Simulation summary

spinel CdAl2O4 (Fd-3m) was studied in hybrid DFT (HSE06), where its calculated Eg (direct) equals 4.52 eV.
BeSi4O9 (P42) was studied in hybrid DFT (HSE06), where its calculated Eg (direct) equals 7.29 eV.
Within hybrid DFT (HSE06), Nb4FeOs3Sb4 (niobium iron osmium antimonide) (P-43m) is found to have a calculated Eg (direct) of 1.75 eV and a calculated band gap including spin-orbit coupling of 0.96 eV.
Within r²SCANh, RbMoS2 (rubidium molybdenum sulfide) (P21/m) is found to have a calculated Eg (direct) of 1.66 eV, a calculated band gap including spin-orbit coupling of 1.65 eV, a density of 4.46 g/cm³ and an energy above the convex hull of competing phases of 78 meV atom⁻¹.
Within hybrid DFT (HSE06), LaMn3(SeO2F)(SeO3)7 (P1) is found to have a calculated Eg (direct) of 2.64 eV, a density of 3.79 g/cm³ and an energy above the convex hull of competing phases of 49 meV atom⁻¹.
Within DFT (r2SCAN), pyrochlore Y2Hf2O7 (Fd-3m) is found to have a calculated Eg (direct) of 3.90 eV.
Within r²SCANh, CuPdVO6 (copper palladium vanadium oxide) (P-421m) is found to have a calculated Eg (direct) of 0.69 eV, a density of 5.95 g/cm³ and an energy above the convex hull of competing phases of 140 meV atom⁻¹.
Within hybrid DFT (HSE06), Pm4O5Se (P-3m1) (remark: 4f levels left out) is found to have a calculated Eg (direct) of 3.61 eV and a calculated band gap including spin-orbit coupling of 3.07 eV.
BaHfN2 (barium hafnium nitride) (P21/c) was studied in hybrid DFT (HSE06), where its calculated Eg (direct) equals 2.67 eV and its calculated band gap including spin-orbit coupling equals 2.58 eV. In the lab, BaHfN2 (P4/nmm) shows a smallest direct gap of 2.18 eV (298 K, diffuse reflectance) and a band gap of 2.17 eV (polycrystal, optical absorption edge).
Within hybrid DFT (HSE06), Cu3Ga2IrO6 (copper gallium iridium oxide) (C2/m) is found to have a calculated Eg (direct) of 2.51 eV.
Ba2BiAlO6 (barium bismuth aluminum oxide) (Fm-3m) was studied in hybrid DFT (HSE06), where its calculated Eg (direct) equals 1.19 eV and its calculated band gap including spin-orbit coupling equals 1.23 eV.
Ac2O2Te (P-3m1) was studied in DFT (r2SCAN), where its calculated Eg (direct) equals 1.61 eV.